Calculated properties

PET-MAD-S 1.6 (machine-learned potential) run on LaCuSbCl (R3m) finished: volume = 37.2 Å³/atom
r2SCAN+D3(BJ) run on La2GeCl2 (R-3m) finished: energy of formation = -2.00 eV/atom
rev-vdW-DF2 run on Ga4TeSeS2 (P3m1) finished: theoretical smallest direct gap = 0.151 eV
DFT-r2SCAN run on MnFe2Ni9 (P-3m1), (0001)-plane biaxial strain: +0.75% finished: density of states within about 0.4 eV of the Fermi level = 0.548 states/eV per atom, spin polarisation near the Fermi level = -45.72 %, largest spin moment on one atom = 3.615 μB
DFT-PBE run on Ta2O5 (Pbam) finished: energy relative to the Pmmn structure = 56.74 meV/atom
DFT-PBEsol run on ordered Nb0.5Ta0.5VSi2 (Pmmm) finished: density of states within about 0.2 eV of the Fermi level = 0.595 states/eV per atom
PET-OMat-S (machine-learned potential) run on HfMoN2O2 (C2/m) finished: volume = 14.1 Å³/atom
MACE-MPA-0 (machine-learned potential) run on Mg4Zn3O7 (Cm) finished: energy of formation = -2.24 eV/atom
GLLB-SC run on ordered SnS1.25Se0.75 (P3m1), (0001)-plane biaxial strain: +2.4% finished: hole mass (harmonic mean over directions) = 0.715 m_e
SevenNet-l3i5 (machine-learned potential) run on HgGa2S4 (Aem2) finished: shear modulus (Hill average) = 18.24 GPa, Young's modulus (Hill average) = 46.47 GPa, highest zone-centre vibration of the computed cell = 356.2 cm⁻¹, energy relative to the I-4 order = 20.36 meV/atom
DFT-PBE run on ordered Ba0.5Sr0.5HfO3 (P4/mmm) finished: theoretical band gap = 3.78 eV
mBJ run on Hf2Zr3O10 (R-3m), at 2 GPa finished: hole mass (harmonic mean over directions) = 0.762 m_e
DFT-PBEsol run on hexagonal HfB2, [0001] axis strained uniaxially by -1.5% finished: volume = 9.6 Å³/atom; vs expt.: unstrained HfB2 (P6/mmm): volume = 9.90 Å³/atom (diffraction)
rigid-ion Morse (force field) run on GeSi3O8 (Pmmm) finished: lowest optical phonon at the zone centre (negative if imaginary) = 166.0 cm⁻¹
DFT (LDA) run on Ni2H (R-3m) finished: density of states within about 0.2 eV of the Fermi level = 1.180 states/eV per atom, mean Fermi velocity = 2.126 10⁵ m/s, spin polarisation near the Fermi level = -43.13 %, largest spin moment on one atom = 0.185 μB
DFT-PBEsol run on gamma-WO3, under biaxial strain of +2% in the (001) plane, other dimensions fixed (remark: doubtful) finished: hole mass (harmonic mean over directions) = 1.742 m_e